DFT results

Task: estimate the SevenNet-l3i5 (machine-learned potential) result for Al₂CoCu (Pmn2₁).
Answer: cell volume per atom 12.7 A^3/atom

Task: estimate the DFT-PBEsol result for CdS₄SeTeZn₅ (Cm).
Answer: cell volume per atom 21.9 A^3/atom

Q: What does DFT-PBEsol give for AlAsGaN (Pmm2)?
A: The cell volume per atom is 16.0 A^3/atom.

Task: estimate the DFT-PBEsol result for KLiNb₂O₆ (R3).
Answer: cell volume per atom 12.4 A^3/atom

Task: estimate the DFT-PBEsol result for CeCu₂GeSi (I4mm).
Answer: cell volume per atom 16.3 A^3/atom

Task: estimate the PBE+D3(BJ) result for HfTiSe2Te2 (P2/m).
Answer: cell volume per atom 24.5 A^3/atom

Q: What does SevenNet-l3i5 (machine-learned potential) give for As₂Cu₂Sr (Fmmm)?
A: The cell volume per atom is 19.3 A^3/atom.

Q: What does DFT-PBEsol give for CdSe (P63/mmc)?
A: The cell volume per atom is 23.2 A^3/atom.
As measured, CdSe (P63mc) has a volume of 28.05 Å³/atom (diffraction).